Computed values

AlB2-type yttrium diboride, -3% [11-20] uniaxial strain
functional: LDA
cell volume per atom: 11.3 Å³/atom
observed: unstrained YB2 (P6/mmm): volume = 11.98 Å³/atom (diffraction)

CN<sub>3</sub>Nb<sub>4</sub> (Pmm2, orthorhombic), 3 GPa
functional: PBE
cell volume per atom: 11.0 Å³/atom

CaLa<sub>2</sub>S<sub>4</sub> (calcium lanthanum sulphide) (I-42d, tetragonal), biaxially strained by +1% in the (001) plane
functional: SevenNet-0 (machine-learned potential)
cell volume per atom: 23.8 Å³/atom

wurtz-stannite CdLi<sub>2</sub>S<sub>4</sub>Sn, biaxially strained by +2.4% in the (001) plane
functional: PBEsol
cell volume per atom: 23.0 Å³/atom
observed: unstrained CdLi2S4Sn (Pmn21): volume = 22.48 Å³/atom (296 K, diffraction)

Br<sub>2</sub>O<sub>5</sub>Ru<sub>2</sub>Sr<sub>3</sub> (I4/mmm, tetragonal), biaxially strained by -3% in the (001) plane
functional: PET-OMAD-S (machine-learned potential)
cell volume per atom: 17.0 Å³/atom

GaLiP2Sr (I-4m2), -2% uniaxial strain along [110]
functional: SevenNet-l3i5 (machine-learned potential)
cell volume per atom: 20.0 Å³/atom

SSeTi (P3m1, trigonal)
functional: LDA
cell volume per atom: 19.0 Å³/atom

CuO<sub>2</sub>Zn (P3m1, trigonal)
functional: SevenNet-0 (machine-learned potential)
cell volume per atom: 12.0 Å³/atom

1T-titanium(IV) selenide, biaxially strained by -0.75% in the (0001) plane
functional: PBE+D3(BJ)
cell volume per atom: 20.3 Å³/atom
observed: unstrained TiSe2 (P-3m1): volume = 21.80 Å³/atom (diffraction)

IrPt<sub>3</sub>Si<sub>4</sub> (Pm, monoclinic)
functional: PBEsol
cell volume per atom: 14.6 Å³/atom

Cs2TiGe3O9 (P63/m)
functional: PET-MAD-S 1.6 (machine-learned potential)
cell volume per atom: 15.7 Å³/atom
observed: volume = 15.46 Å³/atom (diffraction)

InGa2N3 (P63mc)
functional: PET-MAD-S 1.6 (machine-learned potential)
cell volume per atom: 12.7 Å³/atom

Mg<sub>2</sub>O<sub>6</sub>SnTi (Pmm2, orthorhombic)
functional: SevenNet-l3i5+D3(BJ) (machine-learned potential)
cell volume per atom: 13.2 Å³/atom

Ge<sub>4</sub>NiRu (R-3m, rhombohedral), biaxially strained by +2% in the (11-20) plane
functional: SevenNet-0 (machine-learned potential)
cell volume per atom: 16.7 Å³/atom

rock-salt ZnTe (Fm-3m)
functional: PBEsol
cell volume per atom: 22.7 Å³/atom
observed: ZnTe (F-43m): volume = 28.22 Å³/atom (diffraction)

Ga<sub>2</sub>LaO<sub>6</sub>Y (Fm-3m, cubic)
functional: PBEsol
cell volume per atom: 11.2 Å³/atom

TiPt3Si4 (Pm)
functional: LAK
cell volume per atom: 15.6 Å³/atom

C<sub>3</sub>Si<sub>2</sub>Sn (Imm2, orthorhombic)
functional: rev-vdW-DF2
cell volume per atom: 14.3 Å³/atom

BCRu (P-6m2, hexagonal)
functional: PET-OMat-S (machine-learned potential)
remark: not the ground state
cell volume per atom: 8.9 Å³/atom

N<sub>7</sub>Nb<sub>5</sub>TaTi (I4mm, tetragonal)
functional: PBE
cell volume per atom: 10.6 Å³/atom

AsNa<sub>4</sub>P<sub>3</sub>Zn<sub>4</sub> (P-43m, cubic)
functional: PBE
cell volume per atom: 19.8 Å³/atom

CdS<sub>2</sub>Se<sub>2</sub>Zn<sub>3</sub> (R3m, rhombohedral), biaxially strained by +1.2% in the (11-20) plane
functional: PBEsol
cell volume per atom: 22.4 Å³/atom

O<sub>2</sub>PbSeSn (P4/mmm, tetragonal)
functional: PBEsol
cell volume per atom: 18.1 Å³/atom

Ga<sub>4</sub>Se<sub>7</sub>Sn (Pc, monoclinic)
functional: PET-OMAD-S (machine-learned potential)
cell volume per atom: 26.2 Å³/atom
observed: volume = 26.25 Å³/atom (293 K, diffraction)